First-principles data

| Formula | Symmetry | Functional | Remark | Volume per atom [Å³ per atom] | experiment |
|---|---|---|---|---|---|
| ordered SrYCuSe0.5S0.5Te2 | Amm2 | GGA-PBEsol | - | 25.9 | - |
| NbWCo4 intermetallic | F-43m | HSE | - | 12.9 | - |
| Mg4ZnNi3O8 | P-6m2 | HSE | - | 11.0 | - |
| Ag2 Be1 Si1 Te4 | I-4 | DFT-LDA | - | 26.2 | - |
| titanium vanadium nitride TiV3N | P4/mmm | HSE | - | 12.3 | - |
| Cd2Hg3STe4 | Cm | PET-MAD-S 1.6 (machine-learned potential) | - | 33.3 | - |
| In2Au4BiSb | Pmm2 | PET-OMat-S (machine-learned potential) | - | 24.5 | - |
| radium silver tin sulfide RaAg2SnS4 | I222 | GGA-PBEsol | - | 25.2 | - |
| magnesium scandium nitride MgSc2N | P6_3/mmc | r2SCAN+rVV10 | - | 17.7 | - |
| BaPdIn intermetallic | C2/m | r²SCAN | - | 29.4 | - |
| strontium copper cobalt fluoride SrCuCo2F8 | Cmmm | r²SCAN | - | 13.4 | - |
| calcium magnesium oxide Ca3MgO4 | Cmmm | MACE-MPA-0 (machine-learned potential) | - | 13.1 | - |
| CoPd5 intermetallic | Cmmm | PET-OMat-S (machine-learned potential) | - | 14.7 | - |
| zinc cadmium tin oxide Zn5CdSnO8 | Immm | AM05 | - | 11.2 | - |
| Ca1 Pb2 S3 Sn1 Te1 | Pm | GGA-PBEsol | - | 26.7 | - |
| RhTeBr | C2/m | PET-OMAD-S+D3(BJ) (machine-learned potential) | doubtful: it relaxed to a cell whose proportions differ from the given one's by over 8% | 22.2 | - |
| platinum telluride PtTe | P6_3/mmc | PET-OMat-S (machine-learned potential) | - | 22.2 | volume = 19.93 Å³/atom (diffraction) |
| aluminum zirconium oxide Al2ZrO5 | Cmcm | r²SCAN | - | 11.1 | - |
| Br6 K2 S1 | Fm-3m | MS0 | - | 31.3 | - |
| gallium bismuth sulfide GaBiS2 | R-3m | PET-OMat-S (machine-learned potential) | - | 24.3 | - |
| titanium zinc antimonide Ti8ZnSb2 | C2/m | PET-MAD-S 1.6 (machine-learned potential) | - | 17.7 | - |
| ZrAg4 | Immm | r²SCAN | - | 18.2 | - |
| MnP-type MoAs | - | r²SCAN | - | 16.3 | - |
| C6 Fe1 N6 Pb2 | P-3 | LDA+U | doubtful: it relaxed to a cell whose proportions differ from the given one's by over 8% | 15.3 | - |